{"compound": "Er2NpO6", "space_group": "P42/mnm", "method": "r²SCAN+U", "remark": "4f moments left out; the magnetic order is undecided", "maximum atomic magnetic moment μ_max [Bohr magnetons]": 1.06, "magnetization [T]": 0.00, "E(lowest non-FM order) − E(FM) [meV per magnetic atom]": 0.0}
{"compound": "PtSiSb", "space_group": "Pbca", "method": "DFT-r2SCAN", "total magnetic moment per atom [μ_B/atom]": 0.00}
{"compound": "ordered CoGa0.5Al0.5", "space_group": "P4/mmm", "system": "(1 1 0)-oriented surface", "method": "DFT-r2SCAN", "specific surface energy [J m⁻²]": 1.92}
{"compound": "CdZn3S4", "space_group": "P-43m", "system": "(100) surface", "method": "the study of adsorption in HSE06+D4 (starting from r²SCAN's structures)", "HSE06-D4 adsorption energy of CO [eV]": -0.28}
{"compound": "Nb5W4", "space_group": "I4/mmm", "system": "(1 0 9)-oriented surface", "method": "DFT-r2SCAN", "work function φ [eV]": 4.65}
{"compound": "Gd2C (digadolinium carbide)", "space_group": "R-3m", "method": "r²SCAN+rVV10", "barrier height for layer gliding [meV/Å²]": 1.82, "interlayer sliding barrier (at the harder gap if there are two) [meV/Å²]": 1.82}
{"compound": "Ta2NbOs", "space_group": "Fm-3m", "method": "DFT-r2SCAN", "total magnetic moment per atom [μ_B/atom]": 0.00}
{"compound": "Rb3V5O14", "space_group": "P31m", "method": "DFT-r2SCAN", "ΔEf [eV/atom]": -2.55}
{"compound": "Sc3Os2Tl", "space_group": "P-3m1", "method": "DFT-r2SCAN", "volume [Å^3/atom]": 18.2}
{"compound": "Cu2CdSiSe3S", "space_group": "Cm", "method": "HSEsol", "total magnetic moment per atom [μ_B/atom]": 0.00}
{"compound": "Sc8Al4C3N", "space_group": "R-3m", "system": "NSP calculation", "method": "DFT-r2SCAN", "volume [Å^3/atom]": 17.1}
{"compound": "ordered Mg0.2Zn0.8O", "space_group": "Cmc2_1", "system": "(1 7 0)-oriented surface", "method": "DFT-r2SCAN", "specific surface energy [J m⁻²]": 1.22}
{"compound": "alpha-Zr5Si4", "system": "(1 1 2)-oriented surface", "method": "DFT-r2SCAN", "specific surface energy [J m⁻²]": 2.14}
{"compound": "CaCoGe2O6", "space_group": "C2/c", "method": "r²SCAN+U", "maximum atomic magnetic moment μ_max [Bohr magnetons]": 2.62, "magnetization [T]": 0.00, "E(lowest non-FM order) − E(FM) [meV per magnetic atom]": -3, "lab value": "ordered moment 3.28 μB (for Co, 1.4 K, neutron powder diffraction)"}
{"compound": "Sc2Ni2Sn", "space_group": "P4/mbm", "method": "BEEF-vdW", "volume [Å^3/atom]": 17.3, "lab value": "volume 17.00 Å³/atom (diffraction)"}
{"compound": "La3Ni4P4O2", "space_group": "I4/mmm", "system": "B interstitial (B_{i})", "method": "DFT-r2SCAN", "volume occupied by a single inserted B atom [Å3]": 10.4, "total magnetic moment of the cell with one extra B atom relative to the pristine cell [Bohr magnetons]": 0.00}
{"compound": "Nd6OsTe2", "space_group": "P-62m", "method": "r²SCAN+rVV10", "bulk modulus B [GPa]": 60}
{"compound": "Hf5Si4", "space_group": "P4_12_12", "system": "manganese dissolved at low concentration", "method": "DFT-r2SCAN", "Mn solution enthalpy [eV]": 0.25, "heat of solution of manganese at its solubility limit [eV]": 0.71, "misfit volume of Mn [Å3]": -7.6}
{"compound": "Mg2CdO3", "space_group": "Immm", "method": "DD-RSH-CAM with spin-orbit coupling", "computed energy gap [eV]": 4.63}
{"compound": "Cu15Hg8ReSi8Te24S8", "space_group": "P1", "method": "r²SCAN+rVV10", "volume [Å^3/atom]": 25.3}
{"compound": "Ag2GeS3", "space_group": "Cmc2_1", "system": "(3 1 0)-oriented surface, slab: large", "method": "the study of adsorption in HSE06 (starting from r²SCAN+rVV10's structures)", "adsorption energy E_ads of H at the HSE06 level [eV]": 0.63}
{"compound": "Zr2Ni3Al5", "space_group": "Cmc2_1", "system": "(0 1 0)-oriented surface, sites: 1", "method": "RPA, on RPBE's structures", "RPA adsorption energy of CO [eV]": -2.01}
{"compound": "CsMo2TcS3", "space_group": "P2_1/m", "method": "DFT-r2SCAN", "computed energy gap [eV]": 0.00}
{"compound": "1T-RhTe2", "space_group": "P-3m1", "method": "r²SCAN+rVV10", "ΔEf [eV/atom]": -0.44}
{"compound": "PbSb2O6-type manganese(II) antimonate", "system": "(10-12)-oriented surface, on: anion", "method": "DFT-r2SCAN", "anion-site hydrogen adsorption energy ΔE_ads [eV]": -1.27}
{"compound": "Cu4InSn", "space_group": "F-43m", "system": "NSP calculation", "method": "DFT-r2SCAN", "computed energy gap [eV]": 0.00}
{"compound": "Ta2Fe7", "space_group": "Fmmm", "method": "DFT-r2SCAN", "maximum atomic magnetic moment μ_max [Bohr magnetons]": 2.58, "magnetization [T]": 1.52, "abs(P(EF)) [%]": 11, "E(lowest non-FM order) − E(FM) [meV per magnetic atom]": 60}
{"compound": "Ca2SiSe4", "space_group": "Pnma", "system": "gap: HSE06, wavelength: 589, thickness: 500", "method": "r²SCAN with independent particles and HSE06's gap, at 589 nm", "sub-direct-gap refractive index n(589 nm)": 2.28, "double refraction at 589 nm (if that is longer than the direct-gap wavelength)": 0.060}
{"compound": "Pt3Te2", "space_group": "R32", "system": "(10-11)-oriented surface, slab: large", "method": "learned potential, on a structure that it relaxed and DFT didn't", "oxygen adsorption energy predicted by a machine-learning interatomic potential on a structure optimised by the potential rather than by DFT [eV]": 2.22, "E_ads of OH (MLIP energy and geometry, no DFT relaxation) [eV]": 0.92, "E_ads of OOH (MLIP energy and geometry, no DFT relaxation) [eV]": 4.29}
{"compound": "Na2In2SiS6", "space_group": "Cc", "method": "the study of doping limits (r²SCAN, against HSE06's band edges)", "n-type Fermi-level pinning position below the conduction band edge [eV]": 0.39}
{"compound": "D019 Mg0.25Cd0.75", "space_group": "P6_3/mmc", "method": "DFT-r2SCAN", "bulk modulus B [GPa]": 54, "lab value": "bulk modulus 40.1 GPa (Voigt average from measured stiffnesses)"}
{"compound": "ordered HgTe0.8S0.2", "space_group": "I-4", "method": "r²SCAN+rVV10", "ΔEf [eV/atom]": -0.16}